Calculated properties

According to DFT (r2SCAN), orthorhombic Ta$_4$NbW (Amm2, no. 38) has a crystallographic density D$_x$ of 15.72 g/cc, a mean nearest-neighbour (NN) spacing of 2.809 Å, a length of lattice vector a of 3.264 Å, a lattice constant b of 4.637 Å, a unit-cell edge length c of 13.97 Å and an average distance between Nb and its 8 nearest neighbours of 2.850 Å.
According to r2SCAN+D3(BJ), 1T-VSe$_2$ (P$\bar{3}$m1, no. 164) has a length of lattice vector a of 3.402 Å, a unit-cell edge length c of 6.074 Å, a crystallographic density D$_x$ of 5.696 g/cc, a mean nearest-neighbour (NN) spacing of 2.489 Å and an average distance between Se and its 3 nearest neighbours of 2.489 Å. As measured, it has a = 3.356, c = 6.104 Å (1T trigonal, powder X-ray diffraction).